r2SCAN meta-GGA predicts that gamma-AgI has an atomic volume of 35.5 Å³/atom. Experiment gives it a volume of 34.31 Å³/atom (diffraction).

AM05 predicts that nine-layer rhombohedral BaRuO₃ has a Ru spin magnetic moment m_s of 0.00 μB.

LAK predicts that LiGaSe2 [Pna21] has a formation energy per atom of -1.07 eV per atom.

G0W0 from PBE predicts that orthorhombic CsPbBr₃ (geometry from r2SCAN plus rVV10 nonlocal correlation) has a theoretical energy gap of 3.44 eV.